Computed values

Ag4PbSiS6 in Cm was studied in MS1, where its V/N equals 24 Å3/atom. Within rev-vdW-DF2, Na2GeBr2Cl2 in No. 65 (+1% uniaxial strain along [010]) is found to have a V/N of 27 Å3/atom. Within LDA, YVO4 in I41/amd is found to have a V/N of 13 Å3/atom. As measured, it has a volume of 13.28 Å³/atom (diffraction). ordered Mg3Ga0.5Al0.5 in No. 123 was studied in r²SCAN, where its V/N equals 20 Å3/atom. Within MACE-MPA-0 (machine-learned potential), CaSe in F-43m is found to have a V/N of 37 Å3/atom. W5MoN6 in P3m1 was studied in rMS-RPBEl, where its V/N equals 12 Å3/atom. Ga3BP3Sb in No. 38 was studied in HSE06, where its V/N equals 20 Å3/atom. InAl3N3Sb in No. 6 was studied in HSE06, where its V/N equals 16 Å3/atom. KNaBa2Br6 in R3 (-1.5% biaxial strain in the (0001) plane) was studied in optPBE-vdW, where its V/N equals 40 Å3/atom. ZrNbSn in No. 139 (+2% biaxial strain in the (110) plane) was studied in r²SCAN, where its V/N equals 22 Å3/atom. ordered Sn0.5Ge2.5N4 in No. 6 was studied in r²SCAN, where its V/N equals 13 Å3/atom. Within LDA, ScAl2N3 in No. 44 is found to have a V/N of 11 Å3/atom. Within MACE-MPA-0 (machine-learned potential), ordered KTa0.5Nb0.5O3 in No. 44 (-2% biaxial strain in the (010) plane) is found to have a V/N of 13 Å3/atom. ordered Cd0.8Zn0.2S0.8Se0.2 in No. 160 (+3.6% biaxial strain in the (0001) plane) was studied in PET-OMat-S (machine-learned potential), where its V/N equals 27 Å3/atom. Nb2Ni in No. 194 was studied in LDA, where its V/N equals 15 Å3/atom. L21 ScCo2Sn (at 20 GPa) was studied in PET-OMat-S (machine-learned potential), where its V/N equals 13 Å3/atom. As measured, ScCo2Sn (Fm-3m) at ambient pressure has a volume of 14.81 Å³/atom (diffraction). Mg3Cd3Se5Te in No. 156 was studied in MACE-MPA-0 (machine-learned potential), where its V/N equals 30 Å3/atom. BaSr2ZnSi2O8 in No. 164 (-0.75% biaxial strain in the (11-20) plane) was studied in r²SCAN, where its V/N equals 13 Å3/atom. Within vdW-DF, Mg2SiSe4 in No. 121 is found to have a V/N of 29 Å3/atom. Within HISS+SOC, IrCu3 in No. 187 is found to have a V/N of 13 Å3/atom. Within PBEsol+D3(BJ), CsAlC2S6 in No. 148 is found to have a V/N of 23 Å3/atom. Within r²SCAN, La2CaTiO6 in No. 148 is found to have a V/N of 14 Å3/atom. La4CuIn3 in Pmm2 (+0.5% uniaxial strain along [010]) was studied in r²SCAN, where its V/N equals 31 Å3/atom. TaAl2 in P6222 (at 10 GPa) was studied in PBEsol, where its V/N equals 15 Å3/atom. Hf3Se2Te4 in P-3m1 was studied in rVV10, where its V/N equals 29 Å3/atom. B2AsP in No. 115 was studied in HSE06, where its V/N equals 13 Å3/atom. Ti5Al2 in No. 12 (at 3 GPa) was studied in PBEsol, where its V/N equals 16 Å3/atom. Within r²SCAN+D3(BJ), Hg3As2BrCl in No. 1 is found to have a V/N of 29 Å3/atom. Within r²SCAN, rock-salt tin monoselenide is found to have a V/N of 27 Å3/atom. Experiment gives it a volume of 27.27 Å³/atom (diffraction). Within SOGGA, ordered SrZn1.5Cd0.5GeSi in No. 5 is found to have a V/N of 20 Å3/atom. LiVTe2 in P63/mmc (+1% biaxial strain in the (0001) plane) was studied in HSE06, where its V/N equals 21 Å3/atom. Within vdW-DF-cx, IrPt4 in No. 87 is found to have a V/N of 15 Å3/atom.